DFT (r2SCAN) gives rhombohedral Ba3 Ni1 O6 Sc1 (space group R-3c, no. 167) a largest local magnetic moment (spin contribution) of 1.040 μ_B.

DFT-PBEsol gives cubic ScN (scandium nitride) (space group Fm-3m, no. 225) (uniaxial strain ∥ [111]: +1%) a mean atomic volume of 11.3 Å^3/atom. In experiments on unstrained ScN (Fm-3m), the volume is 11.46 Å³/atom (diffraction).

DFT-PBEsol predicts that rhombohedral Hf1 O6 Sn1 Zn2 (space group R3, no. 146) has a mean atomic volume of 11.4 Å^3/atom.

DFT-PBEsol gives Ti4FeIr2Ni (space group R-3m) a density of states within about 0.2 eV of the Fermi energy of 0.822 states/eV per atom, a spin polarization around the Fermi energy of 17.87 % and a largest local magnetic moment (spin contribution) of 0.876 μ_B.

DFT (r2SCAN) gives a sheet of MoTe₂ (molybdenum ditelluride) a valence band maximum below the vacuum level of 5.06 eV.

GLLB-SC gives SnSi5C6 (space group P3m1) (-2.4% biaxial strain in the (0001) plane) a hole effective mass (harmonic mean over directions) of 0.641 m_0.

DFT (r2SCAN) gives monoclinic Nb2 O8 Tl1 V1 (space group C2/c, no. 15) a largest local magnetic moment (spin contribution) of 1.760 μ_B.

LAK gives orthorhombic Ge1 O4 Sn1 (space group Pmn2₁, no. 31) an electron effective mass m* of 0.21 m_0.